Simulation summary

Formula & Space group & Case & measured & Method & Remark & Result \\
\hline
Mo$_4$Ir$_3$Ni$_3$ & No. 156 & - & - & PBEsol & - & volume 14 Å³ per atom \\
α-cristobalite GeO2 & P41212 & +2.4% biaxial strain in the (100) plane & unstrained GeO2 (rutile, P42/mnm): band gap 4.68 eV (10 K, optical absorption) & HSE06 & - & calculated band gap 5.5 eV \\
Ac$_2$HfN$_2$Se$_2$ & No. 139 & - & - & revPBE0 & - & calculated smallest direct gap 2.828 eV; median energy of the optical transitions 7.388 eV \\
ordered Ta$_{0.25}$Nb$_{0.75}$Au$_2$ & No. 71 & - & - & SevenNet-0 (machine-learned potential) & - & volume 18 Å³ per atom \\
Mg3Zn2S2Te3 & Imm2 & - & - & r2SCAN+SOC & doubtful: it includes the strain energy of another functional's geometry & energy of formation -1.0 eV per atom \\
Sc$_2$STe$_2$ & No. 166 & -1.6% isotropic strain within the (0001) plane & - & r2SCAN+rVV10 & - & strain normal to the (0001) plane 0.780 % \\
SrBi$_2$O$_4$ & No. 12 & -1% isotropic strain within the (100) plane & - & r2SCAN+D3(BJ) & - & volume 18 Å³ per atom \\
In$_3$PSb$_2$ & No. 123 & - & - & PBEsol & - & energy of formation 0.1 eV per atom \\
K$_2$O & No. 136 & - & K2O (crIII): formation enthalpy -361.7 kJ/mol (298.15 K) & PBEsol & - & energy of formation -1.0 eV per atom \\
Al4CO4 & Cmc21 & - & Al4CO4 (orthorhombic): refractive index 1.985 (at 589 nm, least principal value) & r2SCAN & - & onset of strong absorption (10 per μm) 5.669 eV; reflectance at 589 nm 8.332 %; refractive index at 589 nm 1.812; extinction coefficient at 589 nm 0.000; refractive index at 193 nm 2.276; extinction coefficient at 193 nm 0.397 \\
Ni$_2$CuIn & No. 123 & - & - & MGGAC & - & density of states within about 0.2 eV of the Fermi level 0.342 states/eV per atom \\
ordered Ba$_{1.5}$Sr$_{0.5}$GeO$_3$ & No. 164 & +1% isotropic strain within the (10-10) plane & - & PET-OMat-S (machine-learned potential) & - & volume 20 Å³ per atom \\
Zr4PbC2Se & P-6m2 & on the lattice of Zr4SnC2Se & - & r2SCAN & - & mean distance to the nearest neighbour 2.479 Å; mean distance from the Pb site to its 12 nearest neighbours 3.291 Å \\
C$_{14}$H$_{14}$F$_2$N$_2$OZn & No. 2 & - & - & r2SCAN+D3(BJ) & doubtful & hole mass (harmonic mean over directions) 1.824 m_e \\
Au$_4$In$_3$Sn$_3$Sb$_2$ & No. 160 & +0.5% isotropic strain within the (0001) plane & - & r2SCAN & - & strain normal to the (0001) plane -0.828 % \\
Ag$_3$CuSn$_2$ & No. 38 & - & - & r2SCAN & - & density of states within about 0.2 eV of the Fermi level 0.276 states/eV per atom \\